## orthorhombic Ti2PdB2 (Cmmm, orthorhombic)
TM results
remark: doubtful: it includes the strain energy of another functional's geometry
formation energy from the elements: -0.87 eV/atom

## tetragonal Mg3BN3 (P4/mmm, tetragonal), (001) biaxial strain, ε = -1.5%
HSE results
calculated electronic band gap: 1.52 eV

## 1T-HfSe2 (P-3m1), +0.8% uniaxial strain along [1-100]
HSE06+D3 results
calculated minimum direct band gap: 2.178 eV
ΔE vs. the undeformed cell: 0.532 meV atom⁻¹
uniaxial stress σ (positive in tension): 0.902 GPa
experiment: unstrained HfSe2 (1T, P-3m1): smallest direct gap 2.02 eV (reflectivity)

## trigonal ScAg2InO4 (P-3m1, trigonal)
r²SCAN results
atomic volume: 14.3 A^3/atom

## tetragonal ordered MgS0.5Se0.5 (I-42d, tetragonal), (001) biaxial strain, ε = -3%
GGA-PBEsol results
remark: without LO-TO splitting
highest phonon wavenumber at q = 0 (without LO–TO splitting): 349 cm^-1

## trigonal CaInGeH (P3m1, trigonal)
PBE0 results
atomic volume: 20.3 A^3/atom

## rhombohedral Sr2TeBr2 (R-3m, rhombohedral), +1.5% [0001] uniaxial strain
LDA results
ΔE vs. the undeformed cell: 0.323 meV atom⁻¹
uniaxial stress σ (positive in tension): 0.240 GPa

## Cu2GeTe3 (Imm2), -2.25% uniaxial strain along [001]
GGA-PBEsol results
remark: without LO-TO splitting
highest phonon wavenumber at q = 0 (without LO–TO splitting): 218 cm^-1